Simulation summary

Crystal, Symmetry, Method, Atomic volume [Å³ per atom], experimental value
Sr7CaBi16O48, No. 162, HSE06 hybrid DFT, 16, -
FeGa2Se4, No. 111, r2SCAN meta-GGA, 24, -
Y3C, No. 71, optB86b-vdW, 25, -
FeAlTeO6, P-31c, HSE06 hybrid DFT, 10, -
Ca2SnS4, No. 65, r2SCAN meta-GGA, 25, -
Cu2CdGeTe2Se2, No. 5, HSE06 hybrid DFT, 26, -
Sc18Mo2SeO36, No. 147, r²SCANh, 11, -
PuIrGe2, Immm, r2SCAN meta-GGA, 19, -
Cr47C48S, P-62m, DFT (PBEsol), 8, -
NaCl-type YAs, -, r2SCAN meta-GGA, 25, volume 24.21 Å³/atom (diffraction)
Na2UO4, No. 55, HSE06 hybrid DFT, 14, Na2UO4 (Pccn): volume 14.49 Å³/atom (diffraction)
Mg3Ni2Al9, Immm, r²SCAN+rVV10, 16, -
HfZrAs, No. 62, r2SCAN meta-GGA, 20, -
Zr5BN4, No. 87, r2SCAN meta-GGA, 13, -
Gd2Zn, No. 139, r2SCAN meta-GGA, 27, -
Bi4O7, No. 2, r2SCAN meta-GGA, 16, volume 15.47 Å³/atom (diffraction)
BiGe3Te6, No. 11, r²SCAN+rVV10, 30, -
Tl2Te3, No. 9, r²SCAN+rVV10, 35, volume 32.91 Å³/atom (diffraction)
Cd2Si2As3P, C2, r²SCAN+rVV10, 23, -
AsTeSe2, P1, r²SCAN+rVV10, 32, -
Pb8Ti7SnO24, No. 221, HSE06 hybrid DFT, 12, -
SrAlSiN3, No. 26, r2SCAN meta-GGA, 12, -
Zr6AlTe2, No. 189, DFT (PBEsol), 21, -
Zr2Hg3In3, Pmmm, r²SCAN+rVV10, 21, -